First-principles data

Crystal & Symmetry & Case & Theory & Result & observed \\
\hline
Sr8Ti7O20(O2)2 & P-1 & - & r2SCAN+U & magnetic moment per atom 0.00 Bohr magnetons per atom & - \\
monoclinic Ag5CuB10O18 & P21 & - & DFT (r2SCAN) & formation enthalpy -1.95 eV per atom & - \\
strontium oxide (SrO) & P6$_{3}$/mmc, no. 194 & - & DFT (r2SCAN) & mean atomic volume 16.9 Å^3/atom & SrO (Fm-3m): volume = 14.99 Å³/atom (diffraction) \\
Cu$_{5}$Sb$_{4}$Te$_{5}$ & Imm2, no. 44 & (100) facet & DFT (r2SCAN) & ΔE_F* (r2SCAN) -0.36 eV & - \\
CrB-type ThCo & - & - & r2SCAN+rVV10 & volumetric mass density 12.02 g cm⁻³; E$_{compound}$ − E$_{competing}$ phases -56 meV atom⁻¹; atomisation energy per atom 5.84 eV per atom; DOS at the Fermi level 0.63 per eV per atom & - \\
CsK$_{6}$Lu$_{7}$Hf$_{5}$O$_{24}$ & P$\bar{1}$, no. 2 & - & DFT (r2SCAN) & elastic shear modulus 29 GPa; elastic modulus 75 GPa & - \\
LaZnPO & P4/nmm, no. 129 & - & r2SCAN+rVV10 & volumetric mass density 5.84 g cm⁻³; E$_{compound}$ − E$_{competing}$ phases -114 meV atom⁻¹; atomisation energy per atom 5.18 eV per atom & - \\
cesium bismuth oxide Cs$_{3}$BiO$_{3}$ & I$\bar{4}$3m, no. 217 & - & hybrid DFT (HSE06) & mean atomic volume 30.0 Å^3/atom & - \\